Calculated properties

HSEsol predicts that ScGe2SbTe5 (space group P3m1) (-0.75% biaxial strain in the (0001) plane) has a theoretical direct band gap of 0.664 eV.
DFT (PBEsol) predicts that CdZnSe2 (space group R3m) (+1.5% biaxial strain in the (0001) plane) has a volume per atom of 25.7 Å3/atom.
LDA (VWN) gives Ni3Cu4 (space group I4/mmm) a density of states within about 0.2 eV of the Fermi energy of 0.910 states/eV per atom, a spin polarisation near the Fermi level of -37.89 % and a maximum site-projected spin moment of 0.379 μB.
DFT-LDA gives ScAlN2 (space group P4/mmm) (-1.6% biaxial strain in the (110) plane) a theoretical band gap E_g of 0.40 eV.
DFT (PBE) gives rocksalt lanthanum arsenide (space group Fm-3m) (at 2 GPa) (remark: without LO-TO splitting) a highest Γ-point phonon frequency of 130 cm-1.
PBE+U predicts that Gd2Ni7P4 (space group Pmn2_1) has a maximum site-projected spin moment of 6.890 μB.
WC predicts that Pb2SbNbO6 (space group P4/mmm) has a volume per atom of 14.3 Å3/atom.
DFT (PBE) predicts that silver chromium disulfide (AgCrS2) (space group R3m) has a Hill-averaged shear modulus G_H of 28.64 GPa, a polycrystalline Young's modulus (Hill) of 76.58 GPa, an elastic constant C11 of 115.2 GPa, an elastic constant C12 of 45.37 GPa, an elastic constant C13 of 59.52 GPa and an elastic constant C33 of 160.0 GPa.
DFT (PBE) predicts that ZrSiC2 (space group P3m1) (remark: doubtful) has an electron effective mass m* of 0.53 m_e.
EAM (force field) predicts that L12 Ag3Au (space group Pm-3m) has a longitudinal acoustic velocity (polycrystalline average) of 3.512 km/s, a shear sound speed (polycrystalline) of 1.633 km/s and a Θ_D (elastic) of 213.8 K.
PBE+D3(BJ) predicts that 2H-tungsten diselenide (-3.6% uniaxial strain along [0001]) has a volume per atom of 19.3 Å3/atom. Experiment gives unstrained WSe2 (P63/mmc) a volume of 20.26 Å³/atom (diffraction).
DFT (PBE) gives Co3Zn6Al4 (space group P6_3/mmc) an a-axis length of 7.323 Å and a cell parameter along the c axis of 7.786 Å.
PET-MAD-S 1.6+D3(BJ) (machine-learned potential) predicts that YScSi2O7 (space group C2) (+5.4% shear strain between [010] and [100]) has a strain energy per atom of 6.594 meV per atom and a shear stress of 3.231 GPa.
PET-MAD-S 1.6 (machine-learned potential) gives Sn3Ge4Si3 (space group Cm) (+0.8% biaxial strain in the (100) plane) a volume per atom of 25.8 Å3/atom.
DFT (r2SCAN) predicts that α-cesium tin iodide (space group Pm-3m) has an a-axis length of 6.243 Å, a density ρ of 4.315 g/cc, a mean distance to the closest neighbouring atom of 3.380 Å, a minimum first-shell coordination distance d_min of Sn of 3.122 Å and a longest Sn bond length in the first coordination shell of 3.122 Å. Experiment gives CsSnI3 (Pm-3m) a = 6.219 Å (α, cubic perovskite, high-temperature phase, stable above 426 K).
DFT (PBE) gives InCu7O4 (space group C2/m) an electron effective mass m* of 0.23 m_e.